First-principles data

[PBE0@PBE] Bi5SbSeTe8, sheet, uniaxial strain ε_xx = +1.5%, x ∥ shortest lattice vector: ionization potential = 5.84 eV
[PBE+D3] demicheleite-(Cl) (bismuth sulfochloride) (space group Pnma): calculated E_g (direct) = 1.891 eV [experimental value: band gap 1.9 eV (powder)]
[r²SCAN] fcc thorium, initial symmetry I4/mmm: C44 = 61.68 GPa, Poisson's ratio (Hill) = 0.193, polycrystalline longitudinal sound velocity = 3.018 km/s, transverse sound velocity v_t of the polycrystalline aggregate = 1.862 km/s, θ_D from elastic constants = 192.6 K [experimental value: C44 47.8 GPa (fcc, single crystal, 300 K, adiabatic), Poisson's ratio 0.27 (fcc (α-Th), 298 K, annealed), longitudinal speed of sound 2850 m/s, or 2.85 km/s (fcc), transverse speed of sound 1.56 km/s (polycrystal, 293 K), Debye temperature 170 K (fcc)]
[PET-OMAD-S (machine-learned potential)] In5AlSb6 (indium aluminum antimonide) (space group P3m1): lowest Γ-point phonon frequency excluding acoustic modes (imaginary reported as negative) = 24.04 cm^-1
[GGA-PBE] intermetallic IrCuAl3 (space group P3m1): average volume per atom = 15.7 A^3/atom
[GGA-PBEsol] YCu2InO4 (yttrium copper indium oxide) (space group P-3m1): enthalpy of formation = -1.81 eV/atom
[GFN1-xTB (tight binding)] WSSe, sheet, -1.6% biaxial strain in its plane: lowest Γ-point phonon frequency excluding acoustic modes (imaginary reported as negative) = 215.6 cm^-1
[Tersoff (force field)] Ge5Si3 (space group P3m1), +2.4% uniaxial deformation along [1-100]: E_strain = 5.491 meV atom⁻¹, uniaxial tensile stress (negative in compression) = 3.399 GPa
[EAM (force field)] intermetallic Fe3Co3Ni2 (space group Pmmm): lowest Γ-point phonon frequency excluding acoustic modes (imaginary reported as negative) = 144.5 cm^-1
[GGA-PBEsol] intermetallic InAl5 (space group C2/m), +1.5% uniaxial deformation along [001]: average DOS within approximately ±0.2 eV of the Fermi level = 0.429 states/eV per atom, E_strain = 0.265 meV atom⁻¹, uniaxial tensile stress (negative in compression) = 0.096 GPa
[PBE+D3(BJ)] Mg2ZnCl6 (space group C2/m), +1% biaxial strain in the (001) plane (remark: doubtful): relative change in the (001) interplanar spacing = -0.642 %
[GGA-PBE] MnPtAs (manganese platinum arsenide) (space group P-62m), magnetic ordering: ferromagnetic: average volume per atom = 16.3 A^3/atom
[WC] intermetallic WTi (space group Imma), with the lattice vectors of WMo: average DOS within approximately ±0.2 eV of the Fermi level = 1.168 states/eV per atom, mean magnitude of the group velocity on the Fermi surface = 3.496 10⁵ m/s
[GGA-PBEsol] SrY2CoO5 (space group Immm), -2.4% biaxial strain in the (001) plane: average DOS within approximately ±0.2 eV of the Fermi level = 0.164 states/eV per atom, spin polarisation in the vicinity of the Fermi level = -45.86 %, E_strain = 14.89 meV atom⁻¹, half-trace of the in-plane stress tensor (compression negative) = -8.135 GPa
[PET-OMat-S (machine-learned potential)] AsGa2P (space group Pmn21), with the lattice vectors of In2PAs: VRH shear modulus G = 29.88 GPa, Hill-averaged Young's modulus = 56.53 GPa, Poisson's ratio (Hill) = -0.054, polycrystalline longitudinal sound velocity = 3.953 km/s, transverse sound velocity v_t of the polycrystalline aggregate = 2.866 km/s, θ_D from elastic constants = 303.5 K
[r²SCAN] Al4As2PSb (space group Pmm2) (remark: without LO-TO splitting): highest-frequency Γ mode without LO–TO splitting = 419 cm^-1